Computed values

AlIn₅SbAs₅ [P1, #1]
functional: WC
calculated Eg: 0.00 eV

LiVTe2 [P63/mmc], -1% biaxial strain in the (0001) plane
functional: WC
calculated Eg: 0.41 eV

BaMgLa₂O₅ [Immm, #71]
functional: OFR2
calculated Eg: 2.66 eV

YZn₂Al₃ [P6/mmm, #191]
functional: HSE06 hybrid DFT
calculated Eg: 0.00 eV

MgYAu₂Cd₂ [P-3m1, #164], (0001) plane strained biaxially by +1%
functional: HSE12
calculated Eg: 0.00 eV

InAlPAs [Pmm2, #25]
functional: WC
calculated Eg: 0.96 eV

Co₃Al₂Ge₂ [Immm, #71], (100) plane strained biaxially by +1%
functional: SOGGA
calculated Eg: 0.00 eV

CaZnP [C2/m, #12], +1% [010] uniaxial strain
functional: evGW0@r2SCAN
calculated Eg: 1.30 eV

Sc₇In [Fm-3m, #225]
functional: rSCAN
calculated Eg: 0.00 eV

ordered Mg₀.₂₅Hg₀.₇₅Te [P-43m, #215]
functional: DFT-LDA
remark: doubtful: the gap is so narrow that the bands may be crossed or inverted
calculated Eg: 0.04 eV

Ti2RhPtGa2 [P-6m2], +2.4% biaxial strain in the (0001) plane
functional: sX-LDA
calculated Eg: 0.00 eV

Ti4Zr3VGe4 [I-42m]
functional: HSE12s+SOC
calculated Eg: 0.00 eV

Ni8Al3B [P422]
functional: LAK
calculated Eg: 0.00 eV

BaNbSbO₆ [Cm, #8]
functional: GW (G₀W₀@PBEsol)
calculated Eg: 4.93 eV

Na4Ca4As3P [P-43m]
functional: HSE06 hybrid DFT
calculated Eg: 2.34 eV

InTe (indium monotelluride) [Pnnm, #58]
functional: DFT-LDA
calculated Eg: 0.00 eV
measured: InTe (tetragonal TlSe-type, I4/mcm): band gap = 0.4 eV (77 K, scanning tunnelling spectroscopy)